First-principles data

compound & space group & system & method & result & experiment \\
\hline
Cu$_{11}$Hg$_{4}$Ge$_{5}$Te$_{20}$ & I$\bar{4}$2m, #121 & - & r2SCAN & B$_{0}$ 53 GPa & - \\
ordered Sn$_{0.125}$Ge$_{0.75}$Si$_{0.125}$ & P$\bar{4}$2m, #111 & - & r2SCAN+rVV10 & volume per atom 24 Å³ per atom & - \\
LaRuGe & P2$_{1}$/c, #14 & - & r2SCAN & magnetic moment 0.0 μ_B/atom & - \\
Fe$_{3}$ZnC & R$\bar{3}$m, #166 & - & r2SCAN & volume per atom 11 Å³ per atom & - \\
cubic BaFeO3 & Pm-3m & - & r2SCAN & maximum magnetic moment on an individual atom 3.29 μB; net magnetization 0.76 T; Fermi-level spin polarization magnitude 98 %; energy of the lowest non-ferromagnetic order relative to the ferromagnetic state 14 meV per magnetic atom & saturation moment per atom 0.7 μB (cubic perovskite, powder, in a saturating field, magnetisation) \\
GdAg$_{7}$Mn$_{7}$InF$_{48}$ & P1, #1 & - & r2SCAN+U & shear elastic modulus 15 GPa; Young's modulus of elasticity 39 GPa & - \\
LiZr$_{3}$Pt$_{2}$N & Fd$\bar{3}$m, #227 & - & r2SCAN & volume per atom 16 Å³ per atom & - \\
ordered MoSe$_{0.5}$S$_{1.5}$ & P3m1, #156 & - & r2SCAN+rVV10 & mass density 5.44 g/cm^3; energy above the convex hull of competing phases 7 meV per atom; cohesive energy E$_{c}$ 4.91 eV/atom & - \\
Mg$_{2}$AgIn & P4/mmm, #123 & - & r2SCAN & volume per atom 20 Å³ per atom & - \\
GeSBrCl & Pna21 & - & r2SCAN & magnetic moment 0.0 μ_B/atom & - \\
HfTaCo$_{3}$Ga & Cmc2$_{1}$, #36 & - & r2SCAN & B$_{0}$ 167 GPa & - \\
rock-salt BaO & Fm-3m & put: acceptor, on: cation, density: 19, kelvin: 700, level: hse06-edges & py-sc-fermi, on r2SCAN's energies with HSE06's band edges & log₁₀(p/cm⁻³) at 700 K 17.4; E$_{F}$ − E$_{V}$ at 700 K 0.48 eV & - \\